First-principles data

magnesium zinc oxide (Mg3ZnO4) [P4/mmm] by SevenNet-l3i5 (machine-learned potential) => average volume per atom 9.8 Å³ per atom
magnesium bismuth hafnium oxide (MgBi2HfO6) [R3] by MS0 => average volume per atom 13.5 Å³ per atom
Li2InAsS4 [I-42m] by OFR2 => average volume per atom 21.0 Å³ per atom
AgCuZnSiSe4 [I-4], -0.5% biaxial strain in the (100) plane by HSE12 => average volume per atom 22.8 Å³ per atom
F [R-3m], at 1.5 GPa by r²SCAN+D3(BJ) (remark: doubtful) => average volume per atom 12.6 Å³ per atom
LaTi2Ga2 [I4/mmm] by PET-OMat-S (machine-learned potential) => average volume per atom 21.4 Å³ per atom
La-Ni-Al compound LaNi2Al3 [P6/mmm] by r²SCAN+rVV10 => average volume per atom 16.7 Å³ per atom; vs experimental value: LaNi2Al3 (Cmcm): volume = 17.06 Å³/atom (diffraction)
NaLiTeO4 [I-4], +0.8% uniaxial strain along [110] by HSE06 => average volume per atom 16.6 Å³ per atom
Sn2V2CGe3 [Pmm2] by r²SCAN (remark: doubtful: it relaxed to a cell whose proportions differ from the given one's by over 8%) => average volume per atom 21.7 Å³ per atom
Sr-Au-Zn-Sn compound SrAuZn2Sn [I4mm] by WC => average volume per atom 22.0 Å³ per atom
barium lead fluoride (BaPb2F6) [Immm], at 10 GPa by r²SCAN => average volume per atom 16.2 Å³ per atom
Li4Mg2ZnCdAs4 [I-42m] by LDA => average volume per atom 18.3 Å³ per atom
CsKSb2SSe3 [P1], -0.75% biaxial strain in the (001) plane by LDA => average volume per atom 32.4 Å³ per atom
cubic Ca2Si by r²SCAN => average volume per atom 30.6 Å³ per atom
GeSiC2 [P-6m2], at 1.5 GPa by r²SCAN+rVV10 => average volume per atom 14.3 Å³ per atom
Ni-In-Au compound Ni3In2Au [P6/mmm] by SG4 => average volume per atom 16.3 Å³ per atom